The (11-20) surface plane of MgSnSSe (R3m) (film thickness 5.9 Å) was studied in LDA, where its mean distance to the nearest neighbour equals 2.541 Å, its distance between the film's outermost nuclei equals 4.797 Å and its shortest distance between two atoms equals 2.454 Å.
Within HSE06, the (100) surface plane of alpha-cristobalite silicon dioxide (film thickness 5.0 Å) is found to have a calculated smallest direct gap of 7.567 eV. In the lab, bulk SiO2 (P42/mnm) shows an optical gap of 8.75 eV (single crystal, 290 K, optical absorption threshold).
A 2D sheet of Hf2ZrS6 (C2/m) (2-layer) was studied in HSE06@PBE, where its electron affinity equals 4.9 eV.
The (100) surface of ScTaRu2Si2 (Pmn21) (6.0 Å film) was studied in PBE, where its surface energy equals 2.3 J/m².
Within PBE, the (100) surface of alpha-cristobalite GeO2 (P41212) (7.4 Å film) is found to have an ionization potential of 7.5 eV.
Within PBEsol, a carbon dopant on a nitrogen site in TiMoN2 (P-3m1) (on 1 of 18 sublattice sites) is found to have a lattice constant a of 2.840 Å, a lattice constant c of 5.529 Å, a mean distance from the doped site to its 6 nearest neighbours of 2.145 Å and a change in volume per atom of 0.447 %.
A copper dopant on a ruthenium site (site 2 of 2) in NbRu3 (P4/mmm) (-1.6% (001) epitaxial strain, dopant fraction 1/24) was studied in r2SCAN, where its density of states within about 0.4 eV of the Fermi level equals 0.979 states/eV per atom.
Within GFN1-xTB (tight binding), a zirconium dopant on a titanium site in corundum-type titanium sesquioxide (x_Zr = 6.25%) is found to have a density of states within about 0.4 eV of the Fermi level of 1.396 states/eV per atom.
A 2D sheet of BiSb3Te6 (Cm) (2-layer) was studied in LDA, where its electron affinity equals 4.6 eV.
RbC8 (P6/mmm) was studied in LDA, where its bulk modulus equals 108 GPa.
A 2D sheet of Hf2ZrTaSe8 (C2/m) (2-layer) was studied in rev-vdW-DF2, where its work function equals 5.2 eV.
A gallium dopant on an aluminum site (5-fold site) in BaAl4 (I4/mmm) (+1.5% (001) epitaxial strain, dopant fraction 1/20) was studied in rev-vdW-DF2, where its density of states within about 0.4 eV of the Fermi level equals 0.271 states/eV per atom.
Within LDA, the (100) surface of NbCrN (P4/nmm) (4.5 Å film) (remark: doubtful) is found to have a density of states within about 0.2 eV of the Fermi level of 0.866 states/eV per atom.
A neutral fluorine interstitial defect in GeSi3O8 (C2) (24-site supercell) was studied in PBEsol+D3(BJ), where its net spin moment of the cell equals 1 μB and its largest spin moment on one atom equals 0.519 μB.
Within PBEsol, a (10-10)-oriented film of NiZnSn2 (around 7 angstroms thick, outermost tin swapped out for indium) is found to have a mean distance to the nearest neighbour of 2.511 Å and a distance from a replaced site to the nearest atom of the rest of the film of 2.534 Å.
The (110) surface plane of CaSO4 (calcium sulphate) (F-43m) (film thickness 6.0 Å) was studied in HSE06@PBE, where its calculated smallest direct gap equals 6.826 eV.